{"formula": "ZrCoGa", "sg": "P6̄2m", "xc": "DFT-PBE", "atomic volume [Å3/atom]": 15.6}
{"formula": "Li₄V₃O₇", "sg": "P1", "xc": "r2SCAN+U", "density [g/cm^3]": 4.05}
{"formula": "TlBiHgTe3", "sg": "Cmcm", "xc": "r2SCAN+rVV10", "calculated Eg [eV]": 0.69}
{"formula": "Ca₂ZnP₂", "sg": "Cmc2₁", "xc": "DFT (r2SCAN)", "density [g/cm^3]": 3.14, "E_hull (compound itself excluded from the hull) [meV atom⁻¹]": -66, "energy of cohesion [eV atom⁻¹]": 3.65}
{"formula": "MnFe₂Ir₄", "sg": "I4/mmm", "xc": "DFT (r2SCAN)", "magnetic moment [μB per atom]": 0.00}
{"formula": "CaCl₂", "sg": "R3̄m", "xc": "r2SCAN+rVV10", "atomic volume [Å3/atom]": 27.4, "measured": "CaCl2 (Pnnm): volume = 28.09 Å³/atom (diffraction)"}
{"formula": "PbRe₂O₆", "sg": "P4/mmm", "xc": "DFT (r2SCAN)", "magnetic moment [μB per atom]": 0.00}
{"formula": "CoPa₂O₆", "sg": "Immm", "xc": "r2SCAN+U", "density [g/cm^3]": 9.25, "E_hull (compound itself excluded from the hull) [meV atom⁻¹]": -3}
{"formula": "Cs₂CuMnCl₆", "sg": "C2/m", "xc": "DFT (r2SCAN)", "atomic volume [Å3/atom]": 28.1}
{"formula": "Rb₃NiPd₂F₉", "sg": "P3̄m1", "xc": "PBE+U", "ΔHf [eV atom⁻¹]": -2.28}
{"formula": "Ag₂SnTe₃", "sg": "Cc", "xc": "hybrid DFT (HSE06)", "magnetic moment [μB per atom]": 0.00}
{"formula": "LiMgAgC₄", "sg": "P2/c", "xc": "DFT (r2SCAN)", "atomic volume [Å3/atom]": 17.3}